Computed values

When aluminum on the magnesium site (site 1 of 3) in rhombohedral ordered Mg$_{0.625}$Zn$_{0.375}$O [#166] (20% Al substitution) is calculated with DFT-LDA, the computed largest gap near E$_F$ is 1.161 eV and the computed highest occupied to lowest unoccupied eigenvalue gap is 0.000 eV.
When tungsten on the molybdenum site in layered hexagonal MgMoN$_2$ (sublattice concentration 1/8) is calculated with vdW-DF-cx+U, the computed largest gap near E$_F$ is 0.730 eV and the computed highest occupied to lowest unoccupied eigenvalue gap is 0.730 eV.
When monoclinic Zr$_2$TiS$_4$Se$_2$ [#8] is calculated with HLE16, the computed largest gap near E$_F$ is 0.568 eV and the computed highest occupied to lowest unoccupied eigenvalue gap is 0.568 eV.
We ran GW (G0W0@r2SCAN) on a neutral oxygen vacancy (next to 1 Ta) in monoclinic tantalum vanadium oxide (Ta$_2$VO$_6$) [#12] (36-atom simulation cell) and found that its computed largest gap near E$_F$ is 1.625 eV and its computed highest occupied to lowest unoccupied eigenvalue gap is 1.625 eV.
We ran HSE on triclinic indium titanium gallium antimonide (In$_3$TiGa$_5$Sb$_9$) [#1] (near configuration) and found that its computed largest gap near E$_F$ is 0.933 eV, its computed highest occupied to lowest unoccupied eigenvalue gap is 0.933 eV, its net spin magnetization integrated over the cell is 2 Bohr magnetons, its maximum local spin moment is 0.991 Bohr magnetons and its pair interaction energy E$_{int}$ (negative values indicate attraction) is 0.008 eV.
When zinc on the indium site in tetragonal gold copper indium telluride (AuCuIn$_2$Te$_4$) [#121] (sublattice concentration 1/8) is calculated with HSE, the computed largest gap near E$_F$ is 0.507 eV and the computed highest occupied to lowest unoccupied eigenvalue gap is 0.000 eV.
When zinc on the aluminum site in tetragonal magnesium silver aluminum telluride (Mg$_2$AgAlTe$_4$) [#121] (sublattice concentration 1/5) is calculated with SCAN+rVV10, the computed largest gap near E$_F$ is 2.064 eV and the computed highest occupied to lowest unoccupied eigenvalue gap is 0.000 eV.
When tetragonal magnesium copper aluminum selenide (Mg$_2$CuAlSe$_4$) [#121] is calculated with HSE, the computed largest gap near E$_F$ is 2.736 eV and the computed highest occupied to lowest unoccupied eigenvalue gap is 2.736 eV.
When an ultrathin sheet of titanium tin selenide (TiSn$_4$Se$_{10}$) is calculated with HISS, the computed largest gap near E$_F$ is 1.049 eV and the computed highest occupied to lowest unoccupied eigenvalue gap is 1.049 eV.
When zirconium on the cadmium site in rhombohedral CdCN$_2$ (cadmium carbodiimide) [#166] (sublattice concentration 1/8) is calculated with optB86b-vdW, the computed largest gap near E$_F$ is 2.145 eV and the computed highest occupied to lowest unoccupied eigenvalue gap is 0.000 eV.
We ran DD-RSH-CAM on ruthenium on the gallium site in α-copper(I) gallium oxide (25% Ru substitution) and found that its computed largest gap near E$_F$ is 2.813 eV, its computed highest occupied to lowest unoccupied eigenvalue gap is 2.813 eV, its net spin magnetization integrated over the cell is 1 Bohr magnetons and its maximum local spin moment is 0.922 Bohr magnetons. As measured, undoped CuGaO2 (R-3m) has a band gap of 2.55 eV (powder, optical absorption).
We ran evGW@r2SCAN on Cd2InSbO6 [R3] and found that its computed largest gap near E$_F$ is 2.604 eV and its computed highest occupied to lowest unoccupied eigenvalue gap is 2.604 eV.